formula & symmetry & case & theory & remark & result & expt. \\
\hline
hexagonal GaAs & P63mc, #186 & using the GaP cell parameters & DFT-PBEsol & doubtful & static dielectric constant 13 & unstrained GaAs (F-43m): static permittivity 12.5 (DC) \\
tetragonal CoNiGeSi & P4mm, #99 & - & DFT-PBEsol & - & lowest optical phonon at the zone centre (negative if imaginary) 160.2 cm⁻¹ & - \\
monoclinic LiNbSe3 & C2/m, #12 & - & DFT-PBE & - & volume 23 Å³/atom & - \\
orthorhombic Ag2PbPBr & Cmmm, #65 & using the K2PbPBr cell parameters & SCAN & doubtful & density of states within about 0.2 eV of the Fermi level 0.416 states/eV per atom & - \\
cubic MnNiGaSn & F-43m, #216 & - & MS2 & doubtful: it includes the strain energy of another functional's geometry & formation energy 0.1 eV/atom & - \\
monoclinic AgAu3S2 & C2/m, #12 & - & DFT-PBEsol & doubtful: it includes the strain energy of another functional's geometry & formation energy 0.2 eV/atom & - \\
hexagonal ZrSi & P63/mmc, #194 & - & DFT-r2SCAN & - & theoretical band gap 0.0 eV & ZrSi (B27, Pnma): band gap 0 eV (metallic, no gap) \\
kesterite Cu2ZnSnSe4 & - & -2% [110] uniaxial strain & PET-OMAD-S (machine-learned potential) & - & volume 22 Å³/atom & unstrained Cu2ZnSnSe4 (I-42m): volume 22.93 Å³/atom (diffraction) \\
rhombohedral GeBiSbTe4 & R3m, #160 & (0001) plane strained biaxially by -1.5% & rev-vdW-DF2 & - & volume 31 Å³/atom & - \\
orthorhombic ordered Ge0.5Si0.5O2 & Cmmm, #65 & +2% [010] uniaxial strain & DFT-PBEsol & - & lowest optical phonon at the zone centre (negative if imaginary) 181.9 cm⁻¹; mean electronic relative permittivity 3.924 & - \\
monoclinic ordered Sn0.25Ge0.75S & Pm, #6 & - & rev-vdW-DF2 & doubtful & mean electron effective mass 0.25 m_e & - \\
W2Se3Te & P3m1 & at 4 GPa & GW (G0W0 from PBEsol) & - & theoretical smallest direct gap 1.604 eV & - \\
monoclinic ordered In0.5Ga0.5P0.5Sb0.5 & Pm, #6 & (001) plane strained biaxially by +1.5% & SevenNet-0 (machine-learned potential) & - & volume 29 Å³/atom & - \\
Ti3GeO4 & Imm2 & - & DFT-r2SCAN & - & density of states within about 0.2 eV of the Fermi level 0.455 states/eV per atom & - \\
cubic Cu & Fm-3m, #225 & - & DFT (LDA) & - & mean distance to the nearest neighbour 2.492 Å; lattice constant a 3.524 Å; mean distance from the Cu site to its 12 nearest neighbours 2.492 Å & a = 3.61 Å (cubic) \\
ZrGeO4 & P-4m2 & - & DFT-PBE & doubtful & hole mass (harmonic mean over directions) 1.544 m_e & - \\
LiBiI4 & Imma & +0.5% biaxial strain in the (001) plane & DFT-r2SCAN & - & hole mass (harmonic mean over directions) 0.796 m_e; energy relative to the unstrained cell 0.095 meV/atom; mean in-plane stress, positive in tension 0.100 GPa & - \\
tetragonal Sr2HfMnO6 & P4/mmm, #123 & input space group Pmmm, No. 47 & AM05 & - & net magnetic moment 0.3 μB/atom & - \\
orthorhombic Cr3GaB4 & Pmmm, #47 & - & revTPSS & - & theoretical band gap 0.0 eV & - \\
tetragonal Mn2PtZn & P4mm, #99 & - & DFT (LDA) & not the ground state; doubtful: it includes the strain energy of another functional's geometry & formation energy 0.2 eV/atom & - \\
trigonal InAl2As3 & P3m1, #156 & - & GW (G0W0 from LDA) & - & theoretical smallest direct gap 0.922 eV & - \\
monoclinic PbSi5C5Sn & Pm, #6 & - & DFT (LDA) & - & density of states within about 0.4 eV of the Fermi level 0.178 states/eV per atom & - \\
hexagonal Ca3VAl5 & P63/mmc, #194 & - & DFT-PBE & - & lattice constant a 4.678 Å; lattice constant c 21.53 Å & - \\
tetragonal Mn3Co3Pt2 & P4mm, #99 & +1.2% [110] uniaxial strain & DFT-PBE & not the ground state & mean transverse strain -0.374 % & - \\